Computed values

BaCa2SiO5 (P-42m)
functional: DFT-r2SCAN
mean atomic volume: 15.2 Å3/atom

BeCdSn₂SbAs₃ (#8), biaxial ε∥ = -2.4%, (001) plane
functional: HISS
mean atomic volume: 25.3 Å3/atom

wurtzite BeTe
functional: rSCAN
mean atomic volume: 22.6 Å3/atom

Mg₃N₂ (#167)
functional: PET-MAD-S 1.6+D3(BJ) (machine-learned potential)
mean atomic volume: 11.8 Å3/atom

CaScB4 (P6/mmm)
functional: DFT-r2SCAN
mean atomic volume: 11.1 Å3/atom

Li₄CuNF₂ (#71)
functional: DFT-PBEsol
mean atomic volume: 11.7 Å3/atom

CaWSeO₃ (#1)
functional: optB88-vdW
mean atomic volume: 17.5 Å3/atom

ScBa2TaO6 (Amm2)
functional: PET-OMAD-S (machine-learned potential)
remark: doubtful
mean atomic volume: 13.8 Å3/atom

wurtzite ZnS (#186), uniaxially strained by -0.8% along [112̄0]
functional: optB88-vdW
mean atomic volume: 20.4 Å3/atom
experiment: unstrained ZnS (P63mc): volume = 19.81 Å³/atom (diffraction)

B2 MnRh
functional: MS2
mean atomic volume: 13.7 Å3/atom
experiment: volume = 14.10 Å³/atom (diffraction)

ordered Sn₀.₅Ge₀.₅S₀.₂₅Se₀.₇₅ (#6), biaxial ε∥ = +2%, (001) plane
functional: r2SCAN+rVV10
mean atomic volume: 25.5 Å3/atom

CaGa₂S₃Se (#1)
functional: DFT-r2SCAN
mean atomic volume: 24.3 Å3/atom

KRbZrClI₃Br₂ (#1)
functional: PBE0
mean atomic volume: 40.4 Å3/atom

LiNbRhIn (F-43m)
functional: DFT-PBEsol
mean atomic volume: 15.4 Å3/atom

InSbSeTe2 (C2/m), +1% uniaxial strain along [010]
functional: BEEF-vdW
mean atomic volume: 32.8 Å3/atom

Sc₃InO₆ (#164)
functional: DFT-r2SCAN
mean atomic volume: 12.5 Å3/atom

SrPdIrGe₂ (#119)
functional: PET-OMat-S (machine-learned potential)
mean atomic volume: 20.0 Å3/atom

MgAgP (#129)
functional: r2SCANh
mean atomic volume: 17.5 Å3/atom

ordered LiIn₀.₅Ga₀.₅Se₂ (#82), uniaxially strained by +3% along [001]
functional: DFT-r2SCAN
mean atomic volume: 24.9 Å3/atom

Au4Cu (I4/mmm)
functional: DFT-r2SCAN
mean atomic volume: 16.3 Å3/atom

ordered Sr₀.₅Ca₀.₅ScNO (#6)
functional: rVV10
mean atomic volume: 16.9 Å3/atom

L12 FePt3 (Pm-3m)
functional: DFT-r2SCAN
remark: not the ground state
mean atomic volume: 14.7 Å3/atom
experiment: volume = 14.42 Å³/atom (diffraction)

Zr₂AuCu (#123)
functional: DFT-r2SCAN
mean atomic volume: 18.6 Å3/atom

Zr2As (P4/nmm)
functional: mBEEF
mean atomic volume: 19.5 Å3/atom